Simulation summary

Formula; Symmetry; System; experimental value; Theory; Remark; Result
Ti3VO8; Immm; +0.75% biaxial strain in the (100) plane; -; GGA-PBEsol; -; magnetic moment 0.08 Bohr magnetons per atom
trigonal HfSn3S6Te2; P3m1; -; -; LDA; doubtful: it includes the strain energy of another functional's geometry; ΔHf -0.71 eV/atom
hexagonal Ni2PbGa2; P63/mmc; -; -; MACE-MPA-0 (machine-learned potential); -; "c44 45.64 GPa; Poisson's ratio (Hill) 0.346; longitudinal wave velocity of the polycrystalline aggregate 3.593 km/s; speed of sound (shear waves, polycrystal) 1.744 km/s; Debye temperature from elastic constants 224.4 K"
LiVPt2; P4/mmm; -; -; MACE-MPA-0 (machine-learned potential); -; minimum optical phonon frequency ω_min at the Γ point (imaginary modes negative) 71.40 cm-1
trigonal Mg3Hg3S4Se2; P3m1; -; -; M11-L; -; theoretical direct band gap 1.106 eV
tetragonal La4GaSnGe4; P4/m; -; -; optPBE-vdW; doubtful; density of states N(E) averaged over approximately EF ± 0.2 eV 0.484 states/eV per atom
orthorhombic Pb2SnO4; Pnma; -; -; HSE; -; theoretical energy band gap 3.30 eV
orthorhombic CaAuIn; Pnma; at 3 GPa; CaAuIn (Pnma) at ambient pressure: volume 23.72 Å³/atom (diffraction); PET-OMAD-S (machine-learned potential); -; volume 22.2 Å^3/atom
θ-Al2Cu; I4/mcm; +2.4% biaxial strain in the (100) plane; -; r²SCAN; -; "density of states N(E) averaged over approximately EF ± 0.2 eV 0.327 states/eV per atom; ΔE vs. the undeformed cell 9.553 meV per atom; mean biaxial stress (tension positive) 4.159 GPa"
LaScAl2O6; P-3m1; -; -; QSGW; -; "onset of the high-absorption region (α ≥ 10/μm) 7.231 eV; optical reflectivity at a wavelength of 589 nm 9.306 %; real part of the complex refractive index at 589 nm 1.878; k (589 nm) 0.000; real part of the complex refractive index at 193 nm 2.185; k (193 nm) 0.000"
trigonal Mo3Co4Sn2; P-3m1; +1.12% shear strain between [1-100] and [0001]; -; WC; -; "density of states N(E) averaged over approximately EF ± 0.2 eV 1.149 states/eV per atom; spin polarisation in the vicinity of the Fermi level -30.38 %; largest atomic spin magnetic moment 1.345 Bohr magnetons"
SrCa3O4; Pm-3m; -; -; WC; -; K0 109 GPa
tetragonal La2Pd4GaAl3; P-4m2; -; -; HSE; -; theoretical energy band gap 0.00 eV
rhombohedral BaBi2Sc2S7; R32; -; -; r²SCAN; -; hole effective mass (harmonic mean over directions) 4.379 m_0
monoclinic MgSn2HgSe4; P2/m; -; -; MS-B86bl; doubtful: it includes the strain energy of another functional's geometry; ΔHf -0.45 eV/atom
monoclinic Ba4Zn2PNAs2; Pm; -1% biaxial strain in the (001) plane; -; r²SCAN; -; "lattice parameter along the a axis 7.272 Å; unit cell dimension b 4.250 Å; cell length c 9.635 Å; density ρ 5.088 g/cc; ⟨dNN⟩ 2.494 Å; minimum first-shell coordination distance d_min of N 1.917 Å"
orthorhombic Pt5Ag3; Amm2; -0.5% biaxial strain in the (001) plane; -; GGA-PBEsol; -; "density of states N(E) averaged over approximately EF ± 0.2 eV 0.791 states/eV per atom; ΔE vs. the undeformed cell 0.765 meV per atom; mean biaxial stress (tension positive) -1.641 GPa"
monoclinic AgAlSnS4; C2; on the lattice of AgAlGeS4; -; HSE; -; theoretical energy band gap 2.11 eV
W4AlGeC2; P-6m2; -; -; HSEsol; -; theoretical energy band gap 0.00 eV
cubic TiBi; P213; -; -; mBEEF; -; density of states N(E) averaged over approximately EF ± 0.2 eV 0.587 states/eV per atom
monoclinic Zn2GeSn3O6; Cm; -; -; GGA-PBEsol; -; electron effective mass 0.52 m_0
hexagonal Hf4B2GeZn; P-6m2; -; -; PET-MAD-S 1.6 (machine-learned potential); -; minimum optical phonon frequency ω_min at the Γ point (imaginary modes negative) 49.50 cm-1
orthorhombic CdZnTe2; Fdd2; -; -; HSE; -; volume 32.0 Å^3/atom
rhombohedral Bi2SbS; R-3m; -; -; GGA-PBEsol; doubtful; "density of states N(E) averaged over approximately EF ± 0.2 eV 0.546 states/eV per atom; average band velocity magnitude at EF 9.102 10⁵ m/s"
monoclinic HfZrSn2Se2Te6; Pm; -; -; rev-vdW-DF2; -; density of states N(E) averaged over approximately EF ± 0.4 eV 0.472 states/eV per atom
triclinic FeCo3Pd; P1; Cm order; -; r²SCAN; -; theoretical energy band gap 0.00 eV
triclinic Sr10N4SeS3; P1; -1% biaxial strain in the (010) plane; -; r²SCAN; -; electron effective mass 0.31 m_0
tetragonal FeIn2S4; I-4; -; FeIn2S4 (alloy, Fd-3m): band gap 1.46 eV (20 K, optical transmission); optB86b-vdW; -; theoretical energy band gap 0.00 eV
Hg2Mg2STe3; Pmmm; -; -; r²SCAN; -; volume 25.7 Å^3/atom
hexagonal BaPt3Cu2; P6/mmm; -1.2% uniaxial strain along [0001]; -; r²SCAN; -; volume 18.0 Å^3/atom
monoclinic NaLiGaSbS4; P2/m; on the lattice of NaLiScSbS4; -; HSE; -; "⟨dNN⟩ 2.619 Å; ⟨d⟩ from the Ga site to its 6 NNs 2.528 Å"
SiP2O7; P63/m; +2% biaxial strain in the (0001) plane; unstrained SiP2O7 (P21/c): volume 11.01 Å³/atom (diffraction); GGA-PBEsol; -; volume 12.1 Å^3/atom